Computed values

Fe3VN4 (P-43m); GGA-PBEsol; volume: 9 Å³ per atom
Ba2CuTe3 (P-1); r²SCAN; volume: 37 Å³ per atom
AgSnTe3 (R3m); r2SCAN+rVV10; volume: 28 Å³ per atom
Bi2Se3 (bismuth triselenide) (Fddd); r2SCAN+rVV10; volume: 31 Å³ per atom [experiment: Bi2Se3 (R-3m): volume 28.38 Å³/atom (diffraction)]
CuCo2Se3 (C2/m); r2SCAN+rVV10; volume: 18 Å³ per atom
Ti5Fe2C5Sb (P4/mmm); GGA-PBEsol; volume: 11 Å³ per atom
CaZrO (P3m1); r²SCAN; volume: 18 Å³ per atom
Mn2GeSe5 (P-1); HSE06+D3; volume: 22 Å³ per atom